DFT results

According to DFT (r2SCAN), HgGa$_{6}$Al (P4/mmm) (pressurized to 10 GPa) has an atomic volume of 16.3 Å³ per atom.
According to optPBE-vdW, RbZnInCl6 (P312) has an atomic volume of 29.8 Å³ per atom.
According to DFT-PBEsol, Ag4Co3IrTe8 (R-3m) has an atomic volume of 24.7 Å³ per atom.
At the HISS level, GaAl$_{4}$N$_{2}$As$_{3}$ (I$\bar{4}$m2) (pressurized to 6 GPa) shows an atomic volume of 15.8 Å³ per atom.
At the PET-MAD-S 1.6+D3(BJ) (machine-learned potential) level, PbSrSTe (R3m) shows an atomic volume of 30.9 Å³ per atom.
At the DFT-PBEsol level, CaIrIn$_{2}$ (Cmcm) shows an atomic volume of 21.8 Å³ per atom.
At the r²SCAN+rVV10 level, CsRbPtH$_{4}$ (I$\bar{4}$m2) (ε_[100] = +2%, uniaxial) shows an atomic volume of 22.1 Å³ per atom.
At the DFT-PBEsol level, MgBeMn2Te4 (Cm) (+4.5% uniaxial strain along [010]) shows an atomic volume of 28.5 Å³ per atom.
At the DFT-PBEsol level, La4Ti3O12 (R-3) (-0.8% biaxial strain in the (0001) plane) shows an atomic volume of 11.9 Å³ per atom. In experiments on unstrained La4Ti3O12 (R-3), the volume is 12.33 Å³/atom (diffraction).
At the hybrid DFT (HSE06) level, caesium hexafluoroaluminate (I4/m) shows an atomic volume of 20.3 Å³ per atom. As measured, Cs3AlF6 (Fm-3m) has a volume of 20.26 Å³/atom (diffraction).
At the DFT-PBEsol level, Zr3Co8In (P3m1) (spins ferromagnetic) shows an atomic volume of 13.2 Å³ per atom.
At the DFT-PBEsol level, tetragonal SrCuO$_{2}$ ((100) biaxial strain, ε = -3.6%) shows an atomic volume of 12.3 Å³ per atom.
According to rVV10, LuIBr (P21/m) has an atomic volume of 31.4 Å³ per atom.
At the DFT-PBEsol level, Ga2AlB2P5 (R3m) (+1% uniaxial strain along [0001]) shows an atomic volume of 16.7 Å³ per atom.
At the DFT-PBEsol level, BeZnSe2 (Cc) (remark: doubtful: it relaxed to a cell whose proportions differ from the given one's by over 8%) shows an atomic volume of 19.5 Å³ per atom.
According to r²SCAN+D3(BJ), CIN (Pmmn) (remark: doubtful: it relaxed to a cell whose proportions differ from the given one's by over 8%) has an atomic volume of 26.2 Å³ per atom.